How well do first-principles methods describe LaCrSb3 (Pbcm)?

Net moment: calculated: r2SCAN+rVV10 0 μB/atom; DFT-LDA 0.431 μB/atom; r²SCAN 0.546 μB/atom; GGA-PBE 0.471 μB/atom | measured: 0.324 μB (saturation moment per atom, single crystal, SQUID magnetization)
Bulk modulus: calculated: r2SCAN+rVV10 66.8 GPa | measured: 79.8 GPa (orthorhombic Pbcm, 300 K, synchrotron powder XRD in diamond anvil cell)
Band gap: calculated: HSE 0.00 eV; r2SCAN+rVV10 0.00 eV; r²SCAN 0.00 eV; DFT-LDA 0.00 eV; GGA-PBE 0.00 eV | measured: 0 eV (metallic, no gap)